Computed values

Task: estimate the hybrid DFT (HSE06) result for MoPd4 [R-3m] (+0.75% biaxial strain in the (0001) plane).
Answer: cell volume per atom 15.1 Å³/atom

Q: What does hybrid DFT (HSE06) give for Ag2At6AuLi3 [P31m, #157]?
A: The computed band gap is 1.79 eV.

Task: estimate the HISS result for CuNNi [P4/nmm, #129] (at 12 GPa) (remark: doubtful: it relaxed to a cell whose proportions differ from the given one's by over 8%).
Answer: mean density of states in a window of roughly ±0.2 eV centred on E_F 0.215 states/eV per atom

Task: estimate the DFT (r2SCAN) result for Ca3N3Ta [Cmcm, #63].
Answer: formation energy -1.25 eV atom⁻¹

Task: estimate the PET-MAD-S 1.6 (machine-learned potential) result for As2B3In2Sb3 [Imm2, #44].
Answer: arithmetic mean of the Voigt and Reuss shear moduli 36.90 GPa, Young's modulus (Voigt–Reuss–Hill average) 94.65 GPa, Voigt-Reuss-Hill Poisson ratio ν_VRH 0.282, empirically estimated Vickers hardness 5.572 GPa, longitudinal sound velocity v_l (polycrystalline) 4.527 km/s and transverse wave speed c_T in a polycrystalline solid 2.493 km/s

Q: What does DFT (r2SCAN) give for CoCrFePb [F-43m, #216]?
A: The net spin moment is 1.36 Bohr magnetons per atom.

Task: estimate the DFT (r2SCAN) result for Li4AuNI2 [Immm].
Answer: cell volume per atom 21.3 Å³/atom

Q: What does hybrid DFT (HSE06) give for MgCu2SnSe4 [I-4] (+3% shear strain between [110] and [001])?
A: The computed direct band gap is 0.920 eV.

Task: estimate the PET-MAD-S 1.6 (machine-learned potential) result for ScRhPt2 [P4/mmm].
Answer: cell volume per atom 15.4 Å³/atom

Q: What does DFT (PBEsol) give for KS2Y [P-3m1, #164]?
A: The cell volume per atom is 25.4 Å³/atom.
In experiments on KS2Y (R-3m), the volume is 25.54 Å³/atom (293 K, diffraction).

Task: estimate the PET-OMAD-S (machine-learned potential) result for ordered Hf0.5Zr1.5Pd [P4mm, #99] (remark: without LO-TO splitting).
Answer: highest optical phonon frequency at Γ 212 cm-1

Q: What does M06-2X give for C3Si2Ti [P3m1, #156] (at 15 GPa)?
A: The computed direct band gap is 4.118 eV.

Task: estimate the DFT (r2SCAN) result for Al4S2TeSe3 [P1].
Answer: low-frequency dielectric constant 7.9

Task: estimate the DFT (r2SCAN) result for Ge2La [I41/amd, #141] (lattice fixed to that of LaSi2).
Answer: room-temperature resistivity 35.8 uOhm cm
Experiment gives unstrained Ge2La (phase not stated) a resistivity of 87 μΩ cm (298 K).

Q: What does DFT (PBEsol) give for La4Ni3PtBi4 [P-43m]?
A: The arithmetic mean of the Voigt and Reuss shear moduli is 40.16 GPa, the Young's modulus (Voigt–Reuss–Hill average) is 103.6 GPa, the maximum phonon frequency at Γ (simulation cell) is 160.3 cm-1, the ΔE_mix vs. F-43m LaNiBi and F-43m LaPtBi is 8.678 meV/atom, the Voigt-Reuss-Hill Poisson ratio ν_VRH is 0.290 and the longitudinal sound velocity v_l (polycrystalline) is 3.731 km/s.

Task: estimate the PET-MAD-S 1.6 (machine-learned potential) result for F6NaScSr [P312, #149].
Answer: C44 37.54 GPa, Voigt-Reuss-Hill Poisson ratio ν_VRH 0.315, longitudinal sound velocity v_l (polycrystalline) 5.151 km/s, transverse wave speed c_T in a polycrystalline solid 2.679 km/s and Debye temperature (elastic) 358.4 K

Q: What does DFT (PBEsol) give for LaPd2GeSi [I4mm]?
A: The C33 is 189.1 GPa, the C44 is 63.96 GPa, the Voigt-Reuss-Hill Poisson ratio ν_VRH is 0.320, the longitudinal sound velocity v_l (polycrystalline) is 4.870 km/s, the transverse wave speed c_T in a polycrystalline solid is 2.507 km/s and the Debye temperature (elastic) is 316.8 K.

Q: What does r2SCAN-L give for Ge2HfO8Sn [C2/m, #12]?
A: The electron effective mass is 0.30 m₀.

Task: estimate the GFN1-xTB (tight binding) result for Ge5Si3 [Pm] (+1.2% biaxial strain in the (001) plane).
Answer: cell volume per atom 23.8 Å³/atom

Q: What does hybrid DFT (HSE06) give for As2Ba3N8O6P4 [P-1, #2] (-2.4% [001] uniaxial strain)?
A: The cell volume per atom is 13.6 Å³/atom.

Q: What does EAM (force field) give for Cu4Ni [I4/m, #87] (remark: without LO-TO splitting)?
A: The highest optical phonon frequency at Γ is 257 cm-1.

Q: What does optB88-vdW give for C2Si2V3W [P3m1, #156]?
A: The mean density of states in a window of roughly ±0.2 eV centred on E_F is 0.590 states/eV per atom.

Task: estimate the rVV10 result for HfPt2S10Ta2 [C2/m, #12] (+1.5% biaxial strain parallel to (100), zero out-of-plane strain).
Answer: computed band gap 0.00 eV

Task: estimate the DFT (PBEsol) result for beta-NaS [P63/mmc] (+2% biaxial strain in the (0001) plane) (remark: without LO-TO splitting).
Answer: highest optical phonon frequency at Γ 443 cm-1
In the lab, unstrained NaS (P63/mmc) shows a highest zone-centre phonon of 450 cm⁻¹ (powder, Raman).